Calculated properties

With DFT (r2SCAN), we obtain for monoclinic TlCr₄VS₈ [Cm] (remark: the magnetic order is undecided) a maximum local magnetic moment of 2.77 μ_B, a volume magnetization μ0M of 0.00 T and an energy of the lowest non-ferromagnetic order relative to the ferromagnetic state of -8 meV per magnetic atom.

Calculations on monoclinic NiFeF₆ [P2₁/c] with DFT (r2SCAN) yield a net magnetic moment μ of 0.00 Bohr magnetons per atom.

Calculations on K2FeI4 [P21/m] with r2SCAN+rVV10 yield a net magnetic moment μ of 0.00 Bohr magnetons per atom.

Calculations on orthorhombic CaLa₂B₂N₄ [Immm] with DFT (r2SCAN) yield a net magnetic moment μ of 0.00 Bohr magnetons per atom.

Calculations on CsTmMo2O8 [Pccm] with hybrid DFT (HSE06) (remark: 4f levels left out) yield a computed lowest direct bandgap of 5.02 eV.

Calculations on orthorhombic CsNbTeO₆ [Imma] with DFT (PBE) yield a net magnetic moment μ of 0.00 Bohr magnetons per atom.

With LDA against the same mixture, we obtain for cubic Cu₂ZnO₄ [Fd3̄m] (compare: mixture) a ΔE_LDA vs. competing-phase mixture of 82 meV per atom.

Calculations on cubic P₄O₆ (tetraphosphorus hexaoxide) [Fd3̄m] with r2SCAN+D4 yield a net magnetic moment μ of 0.00 Bohr magnetons per atom.

With r2SCAN+rVV10, we obtain for TlSe-type thallium indium ditelluride a mass density of 7.27 g/cm³, an energy relative to the most stable decomposition products of -86 meV per atom and an E_coh per atom of 2.98 eV per atom.

Calculations on AcNbO4 [I41/a] with PBE0 yield a computed lowest direct bandgap of 6.93 eV and a mass density of 6.98 g/cm³.

With DFT (r2SCAN), we obtain for EuB2O2F4 [C2] an E_form of -3.15 eV per atom.

Calculations on trigonal SrI₂ (strontium iodide) [P3̄m1] with vdW-DF3-opt2 yield an E_form of -1.72 eV per atom. In the lab, SrI2 (Pbca) shows a formation enthalpy of -558.1 kJ/mol (298 K).

Calculations on trigonal CuIrS₃ [P3m1] with hybrid DFT (HSE06) yield a computed band-gap energy of 0.96 eV.

Calculations on tetragonal Mn₂CuGa [P4/nmm] (compare: mixture) with RPBE yield a V0 (RPBE) of 13.33 Å3/atom, a ΔEf (RPBE) of -0.086 eV per atom and a maximum local magnetic moment (RPBE) of 3.30 μ_B.

With r2SCAN+U, we obtain for monoclinic Pb(VO)₂(PO₄)₂ [P2₁/c] a computed band-gap energy of 1.81 eV.

With DFT (r2SCAN), we obtain for LiAlS2 [Pna21] a strongest IR peak position of 446 1/cm, an integrated intensity of the strongest infrared band of 373 km/mol per formula unit, a total IR intensity per unit volume of 22.49 km/mol per Å³, a strength of the most intense infrared absorption line normalised to the summed strength of all lines of 21 % and a maximum zone-center phonon frequency without the nonanalytic correction of 474 1/cm.

With hybrid DFT (HSE06), we obtain for monoclinic Ti₂SnS₅ [P2₁/m] a computed lowest direct bandgap of 0.97 eV.

Calculations on Lu2B4O8(C2O4) [P-1] with hybrid DFT (HSE06) yield a computed lowest direct bandgap of 5.05 eV.

Calculations on orthorhombic Re₂Ni₂Os [Ama2] with DFT (r2SCAN) yield an E_form of -0.03 eV per atom.

Calculations on rhombohedral Mg₄Pd₃Bi [R3̄m] with DFT (r2SCAN) yield a net magnetic moment μ of 0.00 Bohr magnetons per atom.

Calculations on orthorhombic TlReOCl₅ [Ama2] with r2SCAN+rVV10 yield an E_form of -1.11 eV per atom.

Calculations on hexagonal LaPt₂Tl [P6₃/mmc] with a learned potential yield a ΔE (lowest other structure found in a search minus this crystal, both relaxed by MLIP only) of -50 meV per atom.

Calculations on CdSc2Se4 [P-3m1] (no spin) with r2SCAN+rVV10 yield an average volume per atom of 25.9 Å3/atom.

Calculations on triclinic Co₂SbOF₅ [P1̄] with r2SCAN+U yield an average volume per atom of 12.7 Å3/atom.

With optB86b-vdW, we obtain for rhombohedral La₂TeI₂ [R3̄m] an average volume per atom of 38.1 Å3/atom.

Calculations on cubic Na₂PtH₆ [Fm3̄m] with DFT (r2SCAN) yield a mass density of 4.28 g/cm³, an energy relative to the most stable decomposition products of -87 meV per atom and an E_coh per atom of 2.86 eV per atom.

With DFT (r2SCAN), we obtain for SrOs2As2 [I4/mmm] (no spin) a K0 of 90 GPa.

With r2SCAN+U, we obtain for triclinic K₃NiO₂(SeO₃) [P1̄] a maximum local magnetic moment of 0.77 μ_B, a volume magnetization μ0M of 0.00 T and an energy of the lowest non-ferromagnetic order relative to the ferromagnetic state of -5 meV per magnetic atom.

Calculations on monoclinic ZrTi₂N₃I₃ [P2₁/m] with hybrid DFT (HSE06) yield a computed lowest direct bandgap of 1.10 eV.

With DFT (r2SCAN), we obtain for ZnTe [F-43m] an average volume per atom of 28.6 Å3/atom. As measured, it has a volume of 28.22 Å³/atom (diffraction).

With r2SCAN+U, we obtain for triclinic NaCo₂(SeO₄)₂(OH)₂ [P1̄] a net magnetic moment μ of 0.00 Bohr magnetons per atom.

Calculations on orthorhombic EuNbO₃ with DFT (r2SCAN) yield a computed band-gap energy of 0.00 eV.